Calculated properties

Sc<sub>2</sub>CuO<sub>4</sub> in #139
functional: MACE-MPA-0 (machine-learned potential)
volume: 10.9 Å³ per atom

BaPb<sub>2</sub> in #62
functional: PBEsol
volume: 35.6 Å³ per atom

PbZrN<sub>2</sub> in #122
functional: OFR2
volume: 18.3 Å³ per atom

Fe<sub>2</sub>Pt in #12
functional: PET-OMat-S (machine-learned potential)
volume: 13.4 Å³ per atom

B2 TaRu in #221, P = 4.5 GPa
functional: PET-OMAD-S (machine-learned potential)
volume: 15.2 Å³ per atom
experimental value: TaRu (Pm-3m) at ambient pressure: volume = 16.19 Å³/atom (diffraction)

BaSnO<sub>3</sub> in #148, P = 10 GPa
functional: SevenNet-0 (machine-learned potential)
volume: 15.3 Å³ per atom
experimental value: BaSnO3 (Pm-3m) at ambient pressure: volume = 13.87 Å³/atom (diffraction)

Ta<sub>3</sub>In<sub>2</sub>Se<sub>6</sub> in #155
functional: HSE06
remark: doubtful: this method may have relaxed the cell to another structure than the given one
volume: 24.5 Å³ per atom

C<sub>14</sub>H<sub>4</sub>S<sub>12</sub> in #2, P = 2 GPa
functional: r²SCAN+D3(BJ)-ATM
volume: 13.7 Å³ per atom
experimental value: C14H4S12 (P-1) at ambient pressure: volume = 15.67 Å³/atom (292 K, diffraction)

Ca<sub>6</sub>SO<sub>2</sub>I<sub>6</sub> in #162
functional: rVV10
volume: 28.9 Å³ per atom

HfSiO4 in I41/amd, +1% biaxial strain in the (001) plane
functional: HSE06
volume: 10.8 Å³ per atom
experimental value: unstrained HfSiO4 (I41/amd): volume = 10.73 Å³/atom (diffraction)

NbAs<sub>2</sub> in #12, +2.4% (001) biaxial strain
functional: HSE06
volume: 18.3 Å³ per atom
experimental value: unstrained NbAs2 (C2/m): volume = 18.01 Å³/atom (295 K, diffraction)

TiMoTaO6 in P-31c, +3% uniaxial strain along [11-20]
functional: SevenNet-0 (machine-learned potential)
volume: 11.8 Å³ per atom

RbCuF<sub>6</sub> in #148
functional: r2SCAN
remark: doubtful: two programs disagree under PBEsol
volume: 14.6 Å³ per atom

CuBr<sub>2</sub> in #205
functional: PET-OMat-S (machine-learned potential)
volume: 22.2 Å³ per atom
experimental value: CuBr2 (C2/m): volume = 25.58 Å³/atom (293 K, diffraction)

Ca<sub>8</sub>BiPTe<sub>4</sub>Br<sub>2</sub> in #21
functional: PBEsol
volume: 29.7 Å³ per atom

Mg2BeZn2Te5 in I-4m2
functional: PBEsol
volume: 28.7 Å³ per atom

L21 HfCo<sub>2</sub>Sn
functional: PBEsol
volume: 14.6 Å³ per atom
experimental value: volume = 15.03 Å³/atom (diffraction)

Y<sub>2</sub>InGa<sub>2</sub>N<sub>5</sub> in #107
functional: OFR2
volume: 12.4 Å³ per atom

ZrNbS<sub>4</sub> in #10
functional: GFN1-xTB (tight binding)
remark: doubtful: it relaxed to a cell whose proportions differ from the given one's by over 8%
volume: 18.7 Å³ per atom

Ba<sub>4</sub>ZrAgO<sub>8</sub> in #65
functional: PBEsol
volume: 16.1 Å³ per atom

Ga2TaSbO8 in Cmmm
functional: PBEsol
volume: 10.9 Å³ per atom

LaMnSiN in P4/nmm, -1.2% uniaxial strain along [001]
functional: PET-OMat-S (machine-learned potential)
volume: 15.7 Å³ per atom

ordered GaTeCl<sub>0.5</sub>Br<sub>0.5</sub> in #1, P1 site ordering
functional: r²SCAN+D4
volume: 32.3 Å³ per atom

MgTl<sub>2</sub>HfTe<sub>4</sub> in #132
functional: PBEsol
volume: 30.1 Å³ per atom